At the r²SCAN+rVV10 level, MoV₃Se₈ [Pm, no. 6] shows an a of 5.784 Å, a length of lattice vector b of 3.323 Å and a lattice parameter c of 12.89 Å.
At the DFT (r2SCAN) level, Pd₆Ag₂B [Fm3̄m, no. 225] shows an a of 8.095 Å.
At the hybrid DFT (HSE06) level, a Ga-on-Ta substitution in ferroelectric lithium tantalate [R3c, no. 161] (25% Ga substitution) shows an a of 5.100 Å, a lattice parameter c of 13.98 Å, an average distance from the dopant site to its 6 nearest neighbors of 1.987 Å and a per-atom volume change ΔV/V_0 of -0.132 %.
According to DFT (r2SCAN), Sc₅Co₂Ag [Fmmm, no. 69] has an a of 10.03 Å, a length of lattice vector b of 10.06 Å and a lattice parameter c of 12.09 Å.
According to DFT (r2SCAN), an Al-on-Cu substitution in RaCuB₂O₅ [C2, no. 5] (12.5% Al substitution) has an a of 6.463 Å, a length of lattice vector b of 9.178 Å, a lattice parameter c of 4.250 Å, an average distance from the dopant site to its 4 nearest neighbors of 1.757 Å and a per-atom volume change ΔV/V_0 of -0.215 %.
According to DFT (r2SCAN), a Sc-on-Ga substitution in SC16 gallium arsenide (substitution level 1/16) has an a of 6.986 Å, an average distance from the dopant site to its 4 nearest neighbors of 2.644 Å and a per-atom volume change ΔV/V_0 of 1.075 %.
At the rev-vdW-DF2 level, Sn2Sb2STe4 [C2/m] shows an a of 7.473 Å, a length of lattice vector b of 4.315 Å, a lattice parameter c of 17.15 Å, a mass density of 6.144 g/cm^3, a mean nearest-neighbor separation of 3.018 Å and an average distance between Sb and its 6 nearest neighbours of 3.109 Å.
According to hybrid DFT (HSE06), Bi₂SnO₅ [Cmc2₁, no. 36] has an a of 16.61 Å, a length of lattice vector b of 5.650 Å, a lattice parameter c of 5.572 Å, a mass density of 7.836 g/cm^3, a mean nearest-neighbor separation of 2.030 Å and an average distance between Sn and its 4 nearest neighbours of 1.951 Å.
According to DFT (r2SCAN), ordered W₀.₇₅Mo₀.₂₅ [C2/m, no. 12] has an a of 10.48 Å, a length of lattice vector b of 8.956 Å and a lattice parameter c of 2.742 Å.
At the DFT (r2SCAN) level, a Zr-on-Ti substitution (next to 6 N) in Ti₅Al₂CN₂ [R3̄m, no. 166] (substitution level 1/20) shows an a of 3.029 Å, a lattice parameter c of 48.40 Å, an average distance from the dopant site to its 6 nearest neighbors of 2.218 Å and a per-atom volume change ΔV/V_0 of 1.327 %.
At the DFT (r2SCAN) level, LaRuNiGa₂ [P4/nmm, no. 129] shows an a of 4.408 Å, a lattice parameter c of 9.347 Å, a mass density of 8.013 g/cm^3, a mean nearest-neighbor separation of 2.575 Å and a shortest interatomic distance d_min of 2.428 Å.
At the DFT (r2SCAN) level, HgZn3Se2Te2 [R3m] shows an a of 4.238 Å and a lattice parameter c of 42.01 Å.
According to DFT (PBEsol), Ir substituting for Co (site 1 of 3) in RhCo7 [P-6m2] (1 in 21) has an a of 5.026 Å, a lattice parameter c of 4.034 Å, an average distance from the dopant site to its 12 nearest neighbors of 2.534 Å and a per-atom volume change ΔV/V_0 of 1.356 %.
According to r²SCAN+D3(BJ), WSnS₄ [P3̄m1, no. 164] has an a of 3.366 Å and a lattice parameter c of 24.63 Å.
Experiment gives PtAl (P213) a density of 12.8 g/cm³ (X-ray). At the DFT (r2SCAN) level, B2 PtAl shows an a of 3.066 Å, a mass density of 12.79 g/cm^3, a mean nearest-neighbor separation of 2.655 Å and an average distance between Pt and its 8 nearest neighbours of 2.655 Å.
According to DFT (PBEsol), a thin film exposing the (110) face of ordered CoGa₀.₅Al₀.₅ (roughly 8 angstroms thick) has an a of 4.002 Å, a length of lattice vector b of 5.660 Å, a mean nearest-neighbor separation of 2.413 Å and a z_max − z_min of the atomic positions of 6.323 Å.
At the DFT (r2SCAN) level, Cs4HF3 [Pm-3m] shows an a of 6.067 Å.
At the DFT (r2SCAN) level, a Ni-on-Zn substitution (site 1 of 3) in ordered Mg₁.₅Zn₁.₅La [R3m, no. 160] (substitution level 1/12) shows an a of 5.054 Å, a lattice parameter c of 24.70 Å, an average distance from the dopant site to its 8 nearest neighbors of 2.978 Å and a per-atom volume change ΔV/V_0 of -1.004 %.
At the DFT (PBEsol) level, Ir substituting for Co in FeCoSi [Pnma] (25% Ir) shows an a of 4.878 Å, a length of lattice vector b of 3.737 Å, a lattice parameter c of 7.166 Å, an average distance from the dopant site to its 13 nearest neighbors of 2.580 Å and a per-atom volume change ΔV/V_0 of 3.907 %.
According to hybrid DFT (HSE06), SrSbS₂I [P2₁/m, no. 11] has an a of 7.675 Å, a length of lattice vector b of 5.259 Å, a lattice parameter c of 8.932 Å, a mass density of 3.836 g/cm^3, a mean nearest-neighbor separation of 2.702 Å and an interaxial angle β in the conventional cell of 106.0 degrees.
At the DFT (r2SCAN) level, an Al-on-Cd substitution (next to 3 S and 1 Se) in Cd₆S₄SeTe [R3, no. 146] (substitution level 1/12) shows an a of 7.380 Å, a lattice parameter c of 20.77 Å, an average distance from the dopant site to its 4 nearest neighbors of 2.344 Å and a per-atom volume change ΔV/V_0 of -0.754 %.
According to DFT (r2SCAN), a Hf-on-Zr substitution in LaZrSi [P4/nmm, no. 129] (substitution level 1/8) has an a of 4.324 Å, a lattice parameter c of 8.037 Å, an average distance from the dopant site to its 8 nearest neighbors of 2.931 Å and a per-atom volume change ΔV/V_0 of -0.325 %.
According to DFT (PBEsol), In₄Ga₃As₂Sb₅ [P1, no. 1] has an a of 3.998 Å, a length of lattice vector b of 9.056 Å and a lattice parameter c of 10.30 Å.
Experimentally, V3Rh5 (Amm2) has a = 4.32, b = 5.42, c = 9.276 Å (on the paper's own axes). At the DFT (r2SCAN) level, V₃Rh₅ [Amm2, no. 38] shows an a of 4.296 Å, a length of lattice vector b of 5.403 Å, a lattice parameter c of 9.286 Å, a mass density of 10.28 g/cm^3, a mean nearest-neighbor separation of 2.620 Å and an average distance between Rh and its 12 nearest neighbours of 2.673 Å.